When rhombohedral Hf$_3$Zr$_3$PtNi [#146] is calculated with PET-OMat-S (machine-learned potential), the bulk modulus is 118 GPa.

When hexagonal U$_2$Fe$_3$Al [#194] is calculated with SevenNet-0 (machine-learned potential) (remark: doubtful: it relaxed to a cell whose proportions differ from the given one's by over 8%), the bulk modulus is 90 GPa.

When monoclinic La$_4$PTe$_2$Se [#10] is calculated with GGA-PBEsol, the bulk modulus is 68 GPa.

When TiMoNi4Ag2 [P-4m2] is calculated with SevenNet-0 (machine-learned potential), the bulk modulus is 165 GPa.

We ran r2SCAN+D3(BJ) on TiSe2 [P63mc] and found that its bulk modulus is 37 GPa.

We ran PET-OMat-S (machine-learned potential) on rhombohedral InGeSb [#160] and found that its bulk modulus is 25 GPa.

We ran GGA-PBEsol on CuMnO2 [P-1] and found that its bulk modulus is 123 GPa. Experiment gives CuMnO2 (monoclinic distorted delafossite, C2/m) a bulk modulus of 116 GPa (powder, synchrotron XRD in diamond anvil cell).

We ran GGA-PBEsol on tetragonal Sr$_4$ZnCdSn$_4$O$_2$S$_{12}$ [#81] (in the Sr$_4$ZnCdGe$_4$O$_2$S$_{12}$ lattice) and found that its bulk modulus is 60 GPa.